Calculated properties

Formula  Symmetry  Case  Theory  Result  lab value
Mo2Mn2FeCoGa2  P-4m2  -  BEEF-vdW  DOS near E_F (about ±0.2 eV) 0.824 states/eV per atom  -
Hf2NbS3Te3  P3m1  -2% biaxial strain in the (0001) plane  EV93  DOS near E_F (about ±0.2 eV) 0.497 states/eV per atom  -
ZrGaMg2  I4/mmm  on the lattice of ZrGaAl2  GGA-PBEsol  DOS near E_F (about ±0.2 eV) 0.890 states/eV per atom; mean Fermi velocity ⟨v_F⟩ 3.660 10⁵ m/s  -
LaP2  Fm-3m  -  DFT-LDA  DOS near E_F (about ±0.2 eV) 1.076 states/eV per atom; mean Fermi velocity ⟨v_F⟩ 5.239 10⁵ m/s  -
TiRu2Ni intermetallic  #123  -  LAK  DOS near E_F (about ±0.2 eV) 0.963 states/eV per atom; mean Fermi velocity ⟨v_F⟩ 4.009 10⁵ m/s  -
UPdAs2  P4/nmm  -  optB86b-vdW+U  DOS near E_F (about ±0.2 eV) 1.336 states/eV per atom; DOS spin polarization near E_F 75.33 %; largest atomic spin magnetic moment 1.295 μB  ordered moment = 1.69 μB (for U, 8.7 K, neutron diffraction)
Ru4Zn3Sn intermetallic  #139  -  GGA-PBEsol  DOS near E_F (about ±0.2 eV) 1.380 states/eV per atom  -
rocksalt zirconium monosulfide  -  -  r2SCAN+rVV10  DOS near E_F (about ±0.2 eV) 0.640 states/eV per atom; mean Fermi velocity ⟨v_F⟩ 7.998 10⁵ m/s  -
iridium silicide Ir3Si2  #164  biaxial ε_∥ = +1%, (0001) plane  LDA (VWN)  DOS near E_F (about ±0.2 eV) 0.208 states/eV per atom  -
ZrMnIr intermetallic  #74  biaxial ε_∥ = +1.5%, (001) plane  DFT-LDA  DOS near E_F (about ±0.2 eV) 1.053 states/eV per atom; largest atomic spin magnetic moment 1.958 μB  -
copper germanium telluride  #44  under uniaxial strain of +1% in the [001] direction, other dimensions fixed  r²SCAN  DOS near E_F (about ±0.2 eV) 0.157 states/eV per atom  -
ordered Ta1.5Nb0.5WCu  #25  -  optB88-vdW  DOS near E_F (about ±0.2 eV) 0.859 states/eV per atom  -
NiZn2Cu5 intermetallic  #47  -  r²SCAN  DOS near E_F (about ±0.2 eV) 0.355 states/eV per atom  -
ordered ZnVSe1.5S1.5  #6  -  LAK  DOS near E_F (about ±0.2 eV) 0.334 states/eV per atom; DOS spin polarization near E_F 80.50 %; largest atomic spin magnetic moment 1.532 μB  -
hafnium palladium nickel germanide HfPd2NiGe2  #115  constrained to the TiPd2NiGe2 lattice  DFT-LDA  DOS near E_F (about ±0.2 eV) 0.665 states/eV per atom  -
Mg4RhPd2Ag intermetallic  #166  biaxial ε_∥ = +3%, (11-20) plane  DFT-LDA  DOS near E_F (about ±0.2 eV) 0.410 states/eV per atom  -
Cu4In2Sn  R-3m  -  GGA-PBEsol  DOS near E_F (about ±0.2 eV) 0.328 states/eV per atom  -
Ba2TaO4  I4/mmm  +1.6% uniaxial strain along [001], other dimensions held  GGA-PBEsol  DOS near E_F (about ±0.2 eV) 0.317 states/eV per atom; strain energy E_s 2.577 meV/atom; uniaxial normal stress (compression negative) 3.032 GPa  -
CaCuAsF  P4/nmm  +0.5% uniaxial strain along [100]  r²SCAN  DOS near E_F (about ±0.2 eV) 0.385 states/eV per atom; strain energy E_s 0.188 meV/atom; uniaxial normal stress (compression negative) 0.297 GPa  -
ruthenium monocarbide  #71  constrained to the RuB lattice  HSE  DOS near E_F (about ±0.2 eV) 0.596 states/eV per atom; mean Fermi velocity ⟨v_F⟩ 4.614 10⁵ m/s  -
V7Zn intermetallic  #139  -  DFT-LDA  DOS near E_F (about ±0.2 eV) 1.380 states/eV per atom  -
MnP-type nickel monosilicide  #62  -  DFT-LDA  DOS near E_F (about ±0.2 eV) 0.277 states/eV per atom  -
Ru2CoAgAl6 intermetallic  #38  P = 15 GPa  AM05  DOS near E_F (about ±0.2 eV) 0.349 states/eV per atom  -
Co3AgAu3  I4mm  -  GGA-PBEsol  DOS near E_F (about ±0.2 eV) 1.000 states/eV per atom; DOS spin polarization near E_F -73.78 %; largest atomic spin magnetic moment 1.788 μB  -
CuCo2Sn2 intermetallic  #51  -  DFT-LDA  DOS near E_F (about ±0.2 eV) 0.798 states/eV per atom; largest atomic spin magnetic moment 0.001 μB  -
titanium oxide Ti6O  #162  uniaxial strain ∥ [0001]: +2%  r2SCAN+rVV10  DOS near E_F (about ±0.2 eV) 0.727 states/eV per atom  -
PdAu5Zn4 intermetallic  #65  -  HSE  DOS near E_F (about ±0.2 eV) 0.242 states/eV per atom  -
yttrium nitride Y5N  #166  -  r²SCAN  DOS near E_F (about ±0.2 eV) 1.004 states/eV per atom  -
MoReS4  P-6m2  -  SCAN  DOS near E_F (about ±0.2 eV) 0.461 states/eV per atom; DOS spin polarization near E_F 47.78 %; largest atomic spin magnetic moment 0.633 μB  -
Pd7Al3  C2/m  -  SCAN+rVV10  DOS near E_F (about ±0.2 eV) 0.292 states/eV per atom  -
TiVCSi  #164  uniaxial strain ∥ [0001]: -2.4%  HSE  DOS near E_F (about ±0.2 eV) 0.308 states/eV per atom; strain energy E_s 7.143 meV/atom; uniaxial normal stress (compression negative) -7.514 GPa  -
Fe7Ni intermetallic  #47  biaxial ε_∥ = -1.5%, (001) plane  HSE  DOS near E_F (about ±0.2 eV) 0.373 states/eV per atom; DOS spin polarization near E_F -39.84 %; largest atomic spin magnetic moment 3.237 μB; strain energy E_s 1.654 meV/atom; average of the two in-plane principal stresses (tension taken as positive) -1.213 GPa  -